DFT results

matlockite-type BaFCl was studied in r²SCAN+D3(BJ), where its lowest optical phonon frequency at Γ (imaginary shown as negative) equals 82.67 1/cm, its mean clamped-ion dielectric constant equals 2.835, its zero-frequency electronic refractive index (directional average) equals 1.684 and its optical birefringence (extraordinary minus ordinary) equals -0.012. In the lab, it shows a refractive index of 1.64 (tetragonal, at 589 nm).
Within PET-OMat-S (machine-learned potential), monoclinic nickel zinc sulfide (NiZnS2) (C2/m, monoclinic) is found to have a lowest optical phonon frequency at Γ (imaginary shown as negative) of -66.95 1/cm.
Within PBEsol, a free-standing 2D crystal of Ge2PBr (in-plane εxx = εyy = +2%) is found to have a lowest optical phonon frequency at Γ (imaginary shown as negative) of 40.66 1/cm.
trigonal Mo3TiCN3 (P3m1, trigonal) was studied in PBEsol, where its lowest optical phonon frequency at Γ (imaginary shown as negative) equals 139.2 1/cm.
tetragonal hafnium tantalum oxide (HfTa3O8) (P4/mmm, tetragonal) was studied in PBE, where its lowest optical phonon frequency at Γ (imaginary shown as negative) equals -176.3 1/cm.
Co4NiSi10 (Immm) was studied in GFN1-xTB (tight binding), where its lowest optical phonon frequency at Γ (imaginary shown as negative) equals 47.04 1/cm.
Within PBEsol, YPt2AlP (P4/nmm) is found to have a lowest optical phonon frequency at Γ (imaginary shown as negative) of 55.56 1/cm.
HfTaB2 (P4/mmm) was studied in r2SCAN, where its lowest optical phonon frequency at Γ (imaginary shown as negative) equals 142.4 1/cm.
PbGe3Se8 (Cmmm) was studied in PBEsol, where its lowest optical phonon frequency at Γ (imaginary shown as negative) equals -93.28 1/cm.
Nb3MoS2Se6 (P3m1) was studied in GFN1-xTB (tight binding) (remark: doubtful: it relaxed to a cell whose proportions differ from the given one's by over 8%), where its lowest optical phonon frequency at Γ (imaginary shown as negative) equals -34.29 1/cm.
A free-standing 2D crystal of ordered GeS0.5Se0.5 was studied in LDA, where its lowest optical phonon frequency at Γ (imaginary shown as negative) equals 79.32 1/cm.
monoclinic sodium bismuth titanium oxide (NaBiTi2O6) (C2/m, monoclinic) was studied in PBEsol, where its lowest optical phonon frequency at Γ (imaginary shown as negative) equals -31.80 1/cm, its mean clamped-ion dielectric constant equals 4.633 and its zero-frequency electronic refractive index (directional average) equals 2.152. In the lab, Na0.5Bi0.5TiO3 (alloy, R3c) shows a refractive index of 2.346 (film, at 2066 nm, ellipsometry).
InGa2BAs4 (P3m1) was studied in GFN1-xTB (tight binding), where its lowest optical phonon frequency at Γ (imaginary shown as negative) equals 25.51 1/cm.
Within MACE-MPA-0 (machine-learned potential), MnNiAs2 (P-3m1) (remark: not the ground state; doubtful: it relaxed to a cell whose proportions differ from the given one's by over 8%) is found to have a lowest optical phonon frequency at Γ (imaginary shown as negative) of 115.9 1/cm.
trigonal ordered CaBr0.5I1.5 (P3m1, trigonal) (at the lattice parameters of Pb2BrI3) was studied in PBE+D3(BJ), where its lowest optical phonon frequency at Γ (imaginary shown as negative) equals 13.99 1/cm, its mean clamped-ion dielectric constant equals 3.504, its zero-frequency electronic refractive index (directional average) equals 1.872 and its optical birefringence (extraordinary minus ordinary) equals -0.111.
epsilon-CoSi (+0.5% biaxial strain parallel to (001)) was studied in GFN1-xTB (tight binding), where its lowest optical phonon frequency at Γ (imaginary shown as negative) equals 163.5 1/cm.
Within LDA, trigonal ordered MoSe1.5Te0.5 (P3m1, trigonal) (-3% biaxial strain parallel to (0001)) is found to have a lowest optical phonon frequency at Γ (imaginary shown as negative) of 27.72 1/cm.
Within PBE+D3, tetragonal lithium beryllium arsenide (LiBeAs) (P4/nmm, tetragonal) (+2.25% biaxial strain parallel to (110)) (remark: doubtful) is found to have a lowest optical phonon frequency at Γ (imaginary shown as negative) of 107.8 1/cm.
SrTiO3 (Amm2) (-1% biaxial strain in the (010) plane) was studied in PBE, where its lowest optical phonon frequency at Γ (imaginary shown as negative) equals 92.88 1/cm, its mean clamped-ion dielectric constant equals 5.989 and its zero-frequency electronic refractive index (directional average) equals 2.447. When unstrained SrTiO3 (Pm-3m) is measured, the electronic permittivity is 5.8 (powder, infrared reflectivity fit) and the refractive index is 2.49 (average index).
orthorhombic intermetallic TiNb (Cmmm, orthorhombic) was studied in SevenNet-l3i5 (machine-learned potential), where its lowest optical phonon frequency at Γ (imaginary shown as negative) equals 88.36 1/cm.
orthorhombic iridium nickel silicide (Ir3NiSi8) (Pmmm, orthorhombic) was studied in MACE-MPA-0 (machine-learned potential), where its lowest optical phonon frequency at Γ (imaginary shown as negative) equals 61.18 1/cm.
Within LDA, cubic ordered Ge0.125Si0.875 (P-43m, cubic) ((001)-plane biaxial strain: -3.6%, cell clamped out of plane) is found to have a lowest optical phonon frequency at Γ (imaginary shown as negative) of 60.18 1/cm.
Within MACE-MPA-0 (machine-learned potential), Pd2CoNiSn2Si2 (Pm) is found to have a lowest optical phonon frequency at Γ (imaginary shown as negative) of 71.23 1/cm.
trigonal TiSiC2 (P3m1, trigonal) was studied in MACE-MPA-0 (machine-learned potential), where its lowest optical phonon frequency at Γ (imaginary shown as negative) equals 71.32 1/cm.